| compound | symmetry | functional | remark | result | measured |
|---|---|---|---|---|---|
| Ga2Si2O7 | P-1 | HSE | - | calculated smallest direct gap 6.02 eV | - |
| Cu<sub>3</sub>Ca<sub>2</sub>SbO<sub>6</sub> | R-3c | HSE | - | calculated smallest direct gap 2.79 eV | - |
| calcium niobium oxide Ca<sub>3</sub>NbO<sub>6</sub> | Cmc2<sub>1</sub> | HSE | - | calculated smallest direct gap 2.28 eV; calculated E<sub>g</sub> (with SOC) 2.27 eV | - |
| β-zinc pyrophosphate | C2/m | HSE | - | calculated smallest direct gap 6.46 eV; density 4.23 g/cc; energy above the convex hull of competing phases 29 meV per atom | Zn2P2O7 (α, C2/c): density = 4.13 g/cm³ (single crystal, X-ray density, X-ray diffraction) |
| ordered GeSe<sub>0.75</sub>S<sub>0.25</sub> | Pmn2<sub>1</sub> | HSE | - | calculated smallest direct gap 1.08 eV; density 5.09 g/cc; energy above the convex hull of competing phases 102 meV per atom | - |
| magnesium indium selenide Mg<sub>3</sub>In<sub>2</sub>Se<sub>6</sub> | R-3m | HSE | - | calculated smallest direct gap 1.57 eV | - |
| NaH2AsO4·H2O | P212121 | HSE | - | calculated smallest direct gap 6.17 eV | - |
| Dy3GaS6 | Cmc21 | HSE | 4f levels left out | calculated smallest direct gap 3.07 eV | band gap = 2.8 eV (powder, optical absorption edge) |